DFT results

C in Fd-3m
functional: r²SCAN+D4
volume: 5.6 Å³/atom
measured: volume 5.67 Å³/atom (293 K, diffraction)

Ca2Fe2OS2F2 in I4/mmm
functional: r2SCAN
volume: 14.8 Å³/atom

Be3SO2 in Cmc21
functional: HSE06
volume: 8.9 Å³/atom

InN
functional: r2SCAN
volume: 15.6 Å³/atom
measured: volume 15.39 Å³/atom (diffraction)

ZnCd3Mg2S6 in P-4m2
functional: r2SCAN
volume: 23.4 Å³/atom

LiGeN in P63mc
functional: r2SCAN
volume: 12.0 Å³/atom

ordered LaLuP0.5Sb0.5Bi in P2/m
functional: rev-vdW-DF2
volume: 30.6 Å³/atom

ScRbO2 in P63/mmc, at a pressure of 4.5 GPa
functional: HSE06
volume: 14.0 Å³/atom
measured: ScRbO2 (P63/mmc) at ambient pressure: volume 14.63 Å³/atom (diffraction)